Calculations on threefold vacancy beside La and Sr in polar HfO2 at Δμ(O) = −2 eV with our DFT code (r²SCAN, Freysoldt) yield a depth of the first electron of 1.30 eV, a relaxation energy of the first electron of 0.840 eV and a binding energy of 2.86 eV. Calculations on cadmium(II) chloride (CdCl₂) in I4̄2d, no. 122 with r²SCAN+U, scaled to measurement yield an energy of Mn²⁺'s emission from r2SCAN+U of 2.33 eV. With r2SCAN, we obtain for Tb₃CuSnS₇ in P6₃, no. 173 a bulk modulus of 65 GPa. Calculations on a (0001)-oriented surface of thorium nitride fluoride (ThNF) in R3̄m, no. 166 with r²SCAN+D4 yield an ionization potential of 4.21 eV. With r²SCAN+rVV10, we obtain for TaOsTe₄ in Pmn2₁, no. 31 a volume of 26.1 Å³ per atom. Calculations on Y₃SnC in Pm3̄m, no. 221 with r²SCAN+rVV10 yield a net moment of 0.00 μB per atom. With r²SCAN+rVV10, we obtain for SrZnCl₄ in I4₁/a, no. 88 a net moment of 0.00 μB per atom. With r2SCAN, we obtain for RaAl4 in I4/mmm an energy of formation of -0.19 eV per atom. With r²SCAN+rVV10, we obtain for a (001)-oriented KPtGe₂As surface in I4mm, no. 107 a surface energy of 0.68 J/m². Calculations on a (001)-oriented BaPbSi₂O₆ surface in P2₁, no. 4 with r²SCAN+rVV10 yield an ionization potential of 6.21 eV. With DD-RSH-CAM with spin-orbit coupling, we obtain for NaAlSe2 in I4/mcm a calculated band gap of 3.89 eV. With r²SCAN+rVV10, we obtain for Rb2PtAs2 in Cmcm a net moment of 0.00 μB per atom. Calculations on SrEuBr₂F₂ in P4mm, no. 99 with r²SCAN+rVV10 (remark: the magnetic order is undecided) yield a net moment of 1.17 μB per atom. Calculations on LaCoGe in Pnma, no. 62 with r2SCAN yield a volume of 19.7 Å³ per atom. Experiment gives LaCoGe (P4/nmm) a volume of 20.60 Å³/atom (diffraction). With the study of a defect (r²SCAN+rVV10, against HSE06's band edges), we obtain for a P_S center in sodium orthothioborate (Na₃BS₃) in C2/c, no. 15 a defect's formation energy in mid-gap, under the growth that favours it of 1.90 eV. Calculations on cubic GaN, doped with 10^16.3 cm⁻³ Mg, grown at 1200 °C with anion share 1 and 10^−1 bar of hydrogen, annealed at 900 °C with VASP (PBEsol) (remark: hydrogen from H2 or its compound with the anion, whichever gives it the lower chemical potential) yield an acceptor level of 0.127 eV.